Calculated properties

La4Al3 in P6/mmm was studied in r²SCAN, where its ρ_calc equals 5.44 g/cm^3, its ΔE vs. competing phases equals 101 meV per atom, its cohesion energy equals 4.09 eV atom⁻¹ and its D(EF) equals 0.96 per eV per atom.

Within strained cells' levels (r2SCAN, without spin-orbit coupling), cubic antiperovskite K3OI (temperature: 900, bands: hse06, carriers: holes, doping: 19) is found to have a hole deformation potential Ξh of 1.9 eV.

W6O15N in Cm was studied in r²SCAN, where its formation enthalpy equals -2.1 eV atom⁻¹.

RbPbF3 in R3c was studied in r2SCAN+rVV10, where its shear modulus G equals 5 GPa and its Young modulus equals 15 GPa.

LaScSi2O4N2 in C2/c (temperature: 300) was studied in r²SCAN, where its r2SCAN-BTE phonon thermal conductivity at 300 K, maximised over all directions equals 10.05 W/(m K), its r2SCAN-BTE orientationally averaged lattice thermal conductivity at 300 K in the isotopically pure limit equals 8.26 W/(m K), its four-phonon scattering fraction for heat-carrying modes at 300 K from the Boltzmann transport equation with r2SCAN equals 2.5 %, its Λ at κ_cum/κL = 0.5 (r2SCAN phonon BTE, 300 K) equals 57.5 nm, its lattice thermal conductivity κa at 300 K from r2SCAN BTE calculations equals 7.88 W/(m K) and its κ_lat,b (300 K, BTE, r2SCAN) equals 6.79 W/(m K).

The (110) surface of TiGeO4 in Cmmm was studied in r²SCAN, where its surface energy equals 1.1 J/m^2.

Within r²SCAN, TaWSi4 in P4/mmm is found to have a shear modulus G of 184 GPa and a Young modulus of 429 GPa.

NaZn2AlTe4 in I-42m was studied in r2SCAN+rVV10, where its ρ_calc equals 4.63 g/cm^3, its ΔE vs. competing phases equals 57 meV per atom and its cohesion energy equals 2.88 eV atom⁻¹.

ZnGaAsS in R3m was studied in r²SCAN, where its net magnetization equals 0.0 μB/atom.

Zn3InP3 in P4_2/nmc was studied in r²SCAN, where its ρ_calc equals 4.67 g/cm^3, its ΔE vs. competing phases equals 13 meV per atom and its cohesion energy equals 2.72 eV atom⁻¹.

Within r2SCAN+rVV10, Rb3As9P2 in Pbcn is found to have a cell volume per atom of 32 A^3/atom.

Within r2SCAN, for one domain at 0 K, RbBePO4 in Pna2_1 is found to have an unsigned longitudinal piezoelectric modulus d in the c direction of 2.5 pC/N.

Within HSE06, K2LiAsO4 in P2_1 is found to have a computed electronic band gap of 5.8 eV.

Within r²SCAN, Fe6Si6H in P2_1 is found to have a ρ_calc of 6.32 g/cm^3, a ΔE vs. competing phases of 42 meV per atom, a cohesion energy of 4.70 eV atom⁻¹ and a D(EF) of 0.15 per eV per atom.

Sr3Cu26O16 in R32 was studied in r2SCAN+U, where its net magnetization equals 0.0 μB/atom.

When ZnSb2O6 (P42/mnm) is measured, the band gap is 3.35 eV (powder, UV-vis diffuse reflectance). ZnSb2O6 in P42/mnm was studied in HSE06, where its computed direct band gap equals 2.77 eV and its computed band gap with SOC equals 2.77 eV.

Within r²SCAN, a (211)-oriented Pd3CuIn4 surface in Im-3m is found to have a surface energy of 0.9 J/m^2.

CsNaGa2Sb8 in Pmn2_1 (temperature: 600, bands: hse06, carriers: electrons, doping: 19) was studied in strained cells' stresses (r2SCAN+rVV10), where its longitudinal modulus M passed to AMSET equals 46 GPa.

a (013)-oriented Sm3Bi7 surface in Immm was studied in r2SCAN+rVV10, where its work function φ equals 4.1 eV.

Be2B2O5 in Cm was studied in r²SCAN, where its shear modulus G equals 145 GPa and its Young modulus equals 348 GPa.

Within r²SCAN, RuBeGe in I4mm is found to have a cell volume per atom of 12 A^3/atom.

Within GGA-PBEsol, NbBe2C2 in P-3m1 is found to have a compression modulus of 255 GPa.

Within HSE06, CdGa2GeSb4 in I-4 is found to have a computed electronic band gap of 0.0 eV.

a (130)-oriented BiSbO2S surface in Cmc2_1 was studied in r²SCAN, where its IP equals 5.5 eV.